Calculated properties

- Al2Mo3O12 (space group Pbcn, No. 60): DFT-HSE06 ΔHf -2.31 eV/atom
- MoTi2Zn(110) (space group P4/mmm, No. 123): r2SCAN+rVV10 γ_surf 2.41 J m⁻²
- Mg2Pt(321) (space group I4/mcm, No. 140): DFT-r2SCAN γ_surf 1.22 J m⁻²
- Ge3O8Zn2 (space group C2/m, No. 12), temperature: 300, mass of: Ge, mass: 118.7: Boltzmann equation in r2SCAN, with Ge's mass set to 118.7 off-diagonal share of the phonon thermal conductivity at 300 K from r2SCAN Boltzmann transport with one atomic species assigned a different mass 2.22 %, r2SCAN BTE 4ph share of heat-carrying phonon scattering at T = 300 K with mass substitution on one element 4.5 %, Λ50 at 300 K (phonon BTE, r2SCAN, mass of one element changed) 104.7 nm, κph,a (300 K, r2SCAN BTE, modified mass for one atomic species) 11.88 W/(m K), b-direction κph at 300 K from the Peierls–Boltzmann equation at the r²SCAN level, with one element assigned a different atomic mass 14.45 W/(m K), phonon thermal conductivity in the c direction at 300 K from the BTE with r2SCAN force constants and one element assigned a different mass 16.86 W/(m K)
- K2Te2Zn (space group Ibam, No. 72): AMSET without the carriers' screening of phonons (r2SCAN's bands fitted to HSE06's, with spin-orbit coupling) fraction of electron scattering due to polar phonons in the pure crystal at 600 K 98 %, best-to-worst-axis S²σ ratio at 600 K from AMSET, at the electron concentration that maximizes the best-axis S²σ 8.7, maximum n-type power factor along the best axis at 600 K (AMSET) 8.6 μW/(cm K²), electron conductivity σn at 600 K (10¹⁹ electrons/cm³, AMSET) 7 S/cm, μe (n = 10¹⁹ cm⁻³, 600 K, AMSET) 4 cm²/(V s)
- CdMn2O4 (space group I4_1/amd, No. 141): r2SCAN+U V/N 12.0 Å3/atom
- Mg4SSe3 (space group R3m, No. 160): DD-r2SCANH with spin-orbit coupling Eg^dir − Eg (DD-r2SCANH) 0.00 eV
- LaGeSi (space group Imma): r2SCAN, for the best-conducting or the mean polarisation (remark: above a zero of ε1 at 2.64 eV that is too damped to count) lowest plasmon resonance energy (max-conductivity or avg. polarization) 14.25 eV
- Ba3O13V4 (space group C2/c, No. 15): r2SCAN+U V/N 16.9 Å3/atom; vs experimental value: volume 16.68 Å³/atom (diffraction)
- Cl3La3Zn (space group I4_132, No. 214): r2SCAN+rVV10 V/N 29.8 Å3/atom
- Ga2MgN4Sn (space group I-42m, No. 121): DFT-HSE06 computed E_gap 2.29 eV
- cubic perovskite KO3Pa(110): DFT-r2SCAN γ_surf 1.05 J m⁻²